First-principles data

In experiments on undoped ZrO2 (tetragonal, P42/nmc), the band gap is 5.8 eV.
Task: estimate the vdW-DF-cx result for Hf substituting for Zr in ZrO2 in P42/nmc (1 in 8).
Answer: calculated widest band gap in the vicinity of the Fermi level 3.986 eV and calculated HOMO-LUMO gap 3.986 eV

In the lab, undoped Ga2PAs (alloy, F-43m) shows a band gap of 2.0 eV (300 K).
Q: What does WC give for a neutral Ga-on-P antisite (site 1 of 2) in Ga2PAs in R3m (32-atom cell)?
A: The calculated widest band gap in the vicinity of the Fermi level is 0.318 eV and the calculated HOMO-LUMO gap is 0.000 eV.

Q: What does SCAN give for a neutral vacant nitrogen site (site 5 of 6) in gallium scandium nitride (GaSc₅N₆) in Pm (24-atom cell)?
A: The calculated widest band gap in the vicinity of the Fermi level is 1.033 eV and the calculated HOMO-LUMO gap is 0.000 eV.

When In0.25Ga0.75As (alloy, F-43m) is measured, the band gap is 1.18 eV (film, strained on GaAs, optical measurement).
Q: What does r²SCAN give for a neutral vacant indium site in luzonite-type In₀.₂₅Ga₀.₇₅As (32-atom cell) (remark: doubtful: the moment doesn't fit the electron count, so bands are partly filled on this k-mesh)?
A: The calculated widest band gap in the vicinity of the Fermi level is 0.281 eV and the calculated HOMO-LUMO gap is 0.000 eV.

Experimentally, ZnIn2S4 (R3m) has a band gap of 2.86 eV (300 K, direct, allowed, optical).
Task: estimate the HSE06@PBE result for rhombohedral indium zinc sulfide.
Answer: calculated widest band gap in the vicinity of the Fermi level 1.360 eV and calculated HOMO-LUMO gap 1.360 eV

Task: estimate the PBE+D3(BJ) result for Mg substituting for Sb in Sb2Se2Te in R-3m (12.5% Mg).
Answer: calculated widest band gap in the vicinity of the Fermi level 0.474 eV and calculated HOMO-LUMO gap 0.000 eV

Q: What does HSE06@PBE give for a gallium-on-aluminum substitution (site 2 of 2) in In₃Al₂PAs₄ in Cm (1 in 6)?
A: The calculated widest band gap in the vicinity of the Fermi level is 1.078 eV and the calculated HOMO-LUMO gap is 1.078 eV.

In the lab, Si3N4 (P31c) shows an optical gap of 5.6 eV (powder, diffuse reflectance edge).
Task: estimate the AM05 result for alpha-silicon nitride.
Answer: calculated widest band gap in the vicinity of the Fermi level 4.466 eV and calculated HOMO-LUMO gap 4.466 eV

Q: What does LDA give for a neutral vacant gallium site (site 4 of 4) in ordered GaTe₀.₂₅Se₀.₇₅ in P3m1 (32-atom cell)?
A: The calculated widest band gap in the vicinity of the Fermi level is 0.415 eV and the calculated HOMO-LUMO gap is 0.000 eV.

Q: What does HSE06@PBE give for a neutral vacant selenium site (6-fold site) in a sheet of yttrium sesquiselenide (35-atom cell)?
A: The calculated widest band gap in the vicinity of the Fermi level is 1.714 eV and the calculated HOMO-LUMO gap is 1.316 eV.

Q: What does r²SCAN give for Ba substituting for Y in YBiO4 in I41/amd (1 in 4)?
A: The calculated widest band gap in the vicinity of the Fermi level is 0.586 eV and the calculated HOMO-LUMO gap is 0.000 eV.

Q: What does PBE0@PBE give for a neutral Li-on-Na antisite in NaLiY2O4 in P21 (32-atom cell)?
A: The calculated widest band gap in the vicinity of the Fermi level is 6.731 eV and the calculated HOMO-LUMO gap is 6.731 eV.

Q: What does GGA-PBEsol give for a neutral hafnium antisite on the germanium site (site 2 of 2) in HfSnGe₂O₈ in Cmm2 (24-atom cell)?
A: The calculated widest band gap in the vicinity of the Fermi level is 2.296 eV and the calculated HOMO-LUMO gap is 2.296 eV.

Experimentally, undoped RuAs2 (Pnnm) has a band gap of 0.8 eV.
Q: What does AM05+U give for an iridium-on-ruthenium substitution in anduoite (ruthenium diarsenide) (1 in 8)?
A: The calculated widest band gap in the vicinity of the Fermi level is 0.392 eV and the calculated HOMO-LUMO gap is 0.000 eV.

Q: What does LAK give for Ge₃SSeTe in P3m1?
A: The calculated widest band gap in the vicinity of the Fermi level is 0.436 eV and the calculated HOMO-LUMO gap is 0.436 eV.

Q: What does mBJ give for a neutral hafnium antisite on the vanadium site in hafnium vanadium oxide (HfVO₄) in Pmn2₁ (24-atom cell) (remark: doubtful)?
A: The calculated widest band gap in the vicinity of the Fermi level is 2.296 eV.

In the lab, BaS2 (C2/c) shows a band gap of 2.7 eV (film, 295 K, optical transmission).
Q: What does r2SCAN+rVV10 give for barium disulfide in C2/c?
A: The calculated widest band gap in the vicinity of the Fermi level is 1.923 eV and the calculated HOMO-LUMO gap is 1.923 eV.

Q: What does r²SCAN give for a neutral native oxygen interstitial in lithium chromium oxide (LiCr₃O₈) in Pnnm (48-atom cell) (remark: not the ground state)?
A: The calculated widest band gap in the vicinity of the Fermi level is 1.288 eV and the calculated HOMO-LUMO gap is 1.288 eV.

Measurements on WSSe (P3m1) find an optical gap of 1.9 eV (film, 1 layer, 0 K, photoluminescence).
Task: estimate the r²SCAN result for WSSe in P-6m2.
Answer: calculated widest band gap in the vicinity of the Fermi level 0.937 eV and calculated HOMO-LUMO gap 0.937 eV

Task: estimate the GGA-PBE result for a gallium-on-silicon substitution (site 2 of 3) in ordered Ge₀.₇Si₀.₃ in Cm (1 in 9).
Answer: calculated widest band gap in the vicinity of the Fermi level 0.284 eV and calculated HOMO-LUMO gap 0.000 eV

Q: What does GGA-PBE give for Pb substituting for Ga (site 2 of 5) in Ga5AlP5As in Pm (10% Pb)?
A: The calculated widest band gap in the vicinity of the Fermi level is 0.587 eV and the calculated HOMO-LUMO gap is 0.000 eV.

Task: estimate the LDA result for a neutral S-on-Se antisite in Mo2S2SeTe in P3m1 (under -3% of biaxial strain in the (0001) plane, 24-atom cell).
Answer: calculated widest band gap in the vicinity of the Fermi level 0.463 eV and calculated HOMO-LUMO gap 0.463 eV

Task: estimate the r2SCAN+rVV10 result for potassium gold sulfide (KAuS) in Cmcm.
Answer: calculated widest band gap in the vicinity of the Fermi level 2.394 eV and calculated HOMO-LUMO gap 2.394 eV

Task: estimate the MS2 result for a neutral As vacancy (site 2 of 2) in Al4PSbAs2 in I-4 (32-atom cell).
Answer: calculated widest band gap in the vicinity of the Fermi level 0.471 eV and calculated HOMO-LUMO gap 0.318 eV

Task: estimate the BLYP result for phase V anhydrous sodium sulfate.
Answer: calculated widest band gap in the vicinity of the Fermi level 4.959 eV and calculated HOMO-LUMO gap 4.959 eV

Experiment gives undoped MgF2 (P42/mnm) a band gap of 12.4 eV (reflectance).
Task: estimate the mBJ result for an oxygen-on-fluorine substitution in PdF2-type magnesium fluoride (1 in 16) (remark: doubtful).
Answer: calculated widest band gap in the vicinity of the Fermi level 6.999 eV

Q: What does HSEsol give for a neutral vacant nitrogen site (site 2 of 2) in β-germanium(IV) nitride in P6₃/m (28-atom cell)?
A: The calculated widest band gap in the vicinity of the Fermi level is 2.534 eV and the calculated HOMO-LUMO gap is 0.000 eV.

Task: estimate the HSE06 result for ordered Hf₀.₅Zr₀.₅O₂ in P4̄2₁m.
Answer: calculated widest band gap in the vicinity of the Fermi level 5.476 eV and calculated HOMO-LUMO gap 5.476 eV

Q: What does PBE0@PBE give for a neutral arsenic antisite on the antimony site in ordered AlAs₀.₇₅Sb₀.₂₅ in Pmm2 (32-atom cell)?
A: The calculated widest band gap in the vicinity of the Fermi level is 2.338 eV and the calculated HOMO-LUMO gap is 2.338 eV.

Q: What does PBE0 give for a neutral Te vacancy (4-fold site) in MgY2Te4 in P-6m2 (28-atom cell)?
A: The calculated widest band gap in the vicinity of the Fermi level is 2.088 eV and the calculated HOMO-LUMO gap is 2.088 eV.

Experiment gives undoped Ba2ZrTiO6 (alloy, Pm-3m) a band gap of 3.3 eV (diffuse reflectance).
Task: estimate the HSE06 result for an indium-on-titanium substitution in barium zirconium titanium oxide (Ba₂ZrTiO₆) in Pmm2 (1 in 4) (remark: doubtful: the moment doesn't fit the electron count, so bands are partly filled on this k-mesh).
Answer: calculated widest band gap in the vicinity of the Fermi level 4.165 eV, calculated HOMO-LUMO gap 0.000 eV, total spin magnetic moment of the cell 0.500 Bohr magnetons and largest local spin magnetic moment μ_spin 0.081 Bohr magnetons

Q: What does LDA give for indium scandium oxide (InSc₃O₆) in R3?
A: The calculated widest band gap in the vicinity of the Fermi level is 3.870 eV and the calculated HOMO-LUMO gap is 3.870 eV.